Within r2SCAN+rVV10, the (11-20) surface of Ta3Ru4Al (R-3m) (8.7 Å film) (remark: doubtful: it includes the strain energy of another functional's geometry) is found to have a surface energy of 2.67 J/m^2. a NiCuAl2(110) slab (Fm-3m) (10.3 Å slab) was studied in LDA, where its electronic DOS in a window of about ±0.2 eV centered on the Fermi energy equals 0.359 states/eV per atom. Within GGA-PBEsol, Ti3Zn2N (P4132) is found to have an electronic DOS in a window of about ±0.4 eV centered on the Fermi energy of 0.889 states/eV per atom. Within MS0, indium incorporated on the nickel sublattice in CuAl2-type Ta2Ni (substituted fraction x = 1/8) (remark: doubtful: it includes the strain energy of another functional's geometry) is found to have a substitution energy of 2.28 eV. A (001)-oriented surface of ZnAs2 (zinc diarsenide) (P43212) (19.3 Å slab) was studied in HSE06, where its computed energy band gap equals 1.77 eV. Experimentally, bulk ZnAs2 (monoclinic, P21/c) has a band gap of 1.05 eV (exciton optical spectroscopy). Neutral gallium on the antimony site (site 2 of 2) in Ga3Al3As4Sb2 (Pmm2) (24 atoms per supercell) was studied in HSE06, where its computed largest eigenvalue gap in the neighborhood of the Fermi level equals 0.293 eV, its computed energy gap between occupied and unoccupied states equals 0.000 eV, its total spin magnetic moment of the cell equals 0.000 μB and its maximum spin magnetic moment on a single atom equals 0.000 μB. Cadmium incorporated on the scandium sublattice in MgScNiCu (F-43m) (substituted fraction x = 1/8) was studied in LDA (remark: doubtful: it includes the strain energy of another functional's geometry), where its substitution energy equals 0.96 eV. Within GGA-PBEsol, a NdCoSi3(100) slab (I4mm) (6.1 Å slab) is found to have an average nearest-neighbor distance of 2.382 Å, a z_max − z_min of the slab's atomic positions of 4.154 Å and a closest atom–atom distance of 2.185 Å.